Computed values

Fe2Co (Fmmm)
functional: optB86b-vdW
magnetic moment: 2.25 μB/atom

PtNi₃Si₄ (No. 6), +0.75% biaxial strain in the (001) plane
functional: SevenNet-l3i5 (machine-learned potential)
average volume per atom: 13.0 Å³/atom

CdCu4O5 (I-4m2)
functional: DFT-r2SCAN
theoretical density: 6.146 g cm⁻³
mean nearest-neighbour distance: 1.967 Å
lattice parameter a: 3.331 Å
c-axis lattice parameter: 21.74 Å
⟨d⟩ from the Cu site to its 4 NNs: 1.944 Å

tetragonal scheelite BiVO₄, started as C2/c
functional: DFT-PBEsol
calculated energy band gap: 2.09 eV

PbSnTe2 (P4/mmm), +0.8% uniaxial strain along [001]
functional: PET-OMat-S (machine-learned potential)
total energy per atom referenced to zero strain: 0.651 meV/atom
uniaxial normal stress (compression negative): 0.739 GPa

Fe₃SSe₂ (No. 187)
functional: SevenNet-l3i5 (machine-learned potential)
formation energy: -0.14 eV per atom

Sc₂GaAlO₆ (No. 187)
functional: DFT-PBEsol
CBM effective mass: 0.54 mₑ

PbSrSn₂O₆ (No. 225)
functional: MACE-MPA-0 (machine-learned potential)
arithmetic mean of the Voigt and Reuss shear moduli: 78.88 GPa
Young's modulus (Voigt–Reuss–Hill average): 197.6 GPa
C11: 250.7 GPa
C12: 74.56 GPa
C44: 73.29 GPa
isotropic Poisson ratio (VRH): 0.253

CsSnI₂Br (No. 123)
functional: revPBE
remark: without LO-TO splitting
top zone-centre optical mode: 38 cm^-1

CuP₂VSe₆ (No. 5)
functional: rev-vdW-DF2
⟨d⟩ from the Cu site to its 6 NNs: 2.649 Å

calcite-type ZnCO₃, -2% biaxial strain in the (10-10) plane
functional: HSE06@PBE
calculated energy band gap: 5.71 eV

Ca₂SO (No. 123)
functional: DFT-PBEsol
hole conductivity effective mass (directional harmonic mean): 0.676 mₑ
arithmetic mean of the Voigt and Reuss shear moduli: 53.21 GPa
Young's modulus (Voigt–Reuss–Hill average): 129.4 GPa
C11: 145.7 GPa
C12: 49.10 GPa

rocksalt LuS (No. 225)
functional: revPBE
average volume per atom: 19.6 Å³/atom
measured: volume 18.85 Å³/atom (diffraction)

Pd₈In₃Sn (No. 187)
functional: DFT-PBE
calculated energy band gap: 0.00 eV

Al₅P₂As₂Sb (No. 44)
functional: DFT-PBEsol
remark: doubtful
hole conductivity effective mass (directional harmonic mean): 0.397 mₑ

MoReS₂Se₂ (No. 156)
functional: vdW-DF-C09
remark: doubtful: it includes the strain energy of another functional's geometry
formation energy: -0.61 eV per atom